Simulation summary

| Compound | Symmetry | Case | Method | Remark | Result | observed |
|---|---|---|---|---|---|---|
| GdWSi | P4/nmm | - | r2SCAN | - | mean atomic volume 19.8 Å³ per atom | - |
| TiW3B4 | Amm2 | (013) surface | r2SCAN | - | surface energy σ 3.09 J/m^2 | - |
| TiNb₃N₄ | Pm3̄m | - | r2SCAN | - | mass per unit volume 7.60 g/cm³; energy relative to competing phases 178 meV atom⁻¹; cohesive energy of the solid 6.70 eV/atom; total density of states (TDOS) at E_F 0.46 per eV per atom | - |
| Ga2AsSe | P4/mmm | (211) surface | PBEsol | - | WF 4.72 eV | - |
| Na2ZnBr4 | Pnma | - | r2SCAN+rVV10 | - | bulk modulus B_0 18 GPa | - |
| Cs₂HfO₃ | Cmcm | - | HSE06 | - | theoretical band gap 5.43 eV | - |
| ScWSi | P6̄2m | - | r2SCAN | - | surface energy of the most stable facet and termination 1.46 J/m^2 | - |
| AgTa₂Te₄ | C2/m | - | HSE06 | - | net spin moment 0.00 μB per atom | - |
| Heusler ScPd₂Al | Fm3̄m | (331) facet | LDA | - | WF 3.90 eV | - |
| ScNi2Ga | P63/mmc | - | r2SCAN | - | mean atomic volume 14.3 Å³ per atom | ScNi2Ga (Fm-3m): volume 13.67 Å³/atom (diffraction) |
| Zr₃TaFe₈ | P3m1 | - | r2SCAN | - | formation energy from the elements -0.15 eV/atom | - |
| LuFeC₂ | Amm2 | - | r2SCAN | - | formation energy from the elements -0.26 eV/atom | - |
| In₂SbAs | P4̄m2 | - | r2SCAN+rVV10 | - | elongation of the equilibrium morphology 1; ECS flatness 1; largest {hkl} Wulff area fraction 64 %; mean surface energy of the equilibrium morphology 0.597 J/m^2; formation energy of a 5 nm nanoparticle -0.106 eV/atom; sphericity of the Wulff shape 0.92 | - |
| Hg₃CdTe₄ | I4̄2m | (101) facet | r2SCAN+rVV10 | perhaps lowered by a distortion | surface energy σ 0.34 J/m^2 | - |
| silver(I) carbonate (Ag₂CO₃) | P2₁/m | - | r2SCAN+rVV10 | - | mass per unit volume 6.32 g/cm³; energy relative to competing phases -85 meV atom⁻¹; cohesive energy of the solid 4.64 eV/atom | density 6.077 g/cm³ (given as specific gravity) |
| Ag2HgSiTeSe3 | Cm | (010) surface | the study of adsorption in HSE06 (starting from r2SCAN+rVV10's structures) | - | O adsorption energy (HSE06) 0.52 eV; S adsorption energy (HSE06) 0.62 eV; HSE06 adsorption energy of O relative to that of S -0.10 eV | - |